We ran r2SCAN+rVV10 on rhombohedral Na2Sn2Br3Cl3 (R3, #146) and found that its frequency of the lowest Γ-point optical mode is 34 cm⁻¹, its highest phonon frequency at Γ with the non-analytical term correction is 238 cm⁻¹ and its average polar-mode frequency ⟨ω⟩ is 76 cm⁻¹.
We ran r2SCAN meta-GGA on the (2-1-12) surface plane of trigonal LaAlTeO6 (P312, #149) and found that its IP is 6.8 eV.
When the (31-1) surface plane of triclinic Zr3Ti5Re (P1, #1) is calculated with r2SCAN meta-GGA, the specific surface energy is 2.0 J m⁻².
When orthorhombic Mg4Te3S (Pmm2, #25) is calculated with DD-r2SCANH with spin-orbit coupling, the smallest vertical gap relative to the band gap Eg, both from DD-r2SCANH is 0.00 eV.
We ran r2SCAN meta-GGA on orthorhombic Cr4C3N (Fmm2, #42) and found that its volumetric mass density is 6.62 g/cm3, its E_hull (compound itself excluded from the hull) is 112 meV atom⁻¹, its cohesive energy of the solid is 5.30 eV atom⁻¹ and its electronic DOS g(EF) is 0.28 per eV per atom.
We ran rev-vdW-DF2 on orthorhombic osmium diphosphide (Cmce, #64) and found that its V/N is 15 Å³ per atom. Measurements on OsP2 (Pnnm) find a volume of 14.45 Å³/atom (120 K, diffraction).
When delta′-LiAl3 (Pm-3m, #221) is calculated with r2SCAN meta-GGA, the second-largest principal plasma energy ħω_p as a fraction of the largest is 1, the solar absorptance of a flat surface is 21 %, the daylight transmittance at a film thickness of 10 nm is 9 %, the Q_LSP (−ε′/ε″) at 350 nm is 2.14, the R(350 nm) is 82 % and the ΔR between polarizations at 350 nm is 0 points.
We ran r2SCAN+rVV10 on the (100) surface plane of orthorhombic Ag2SiSeS2 (Cmc2_1, #36) and found that its IP is 5.9 eV.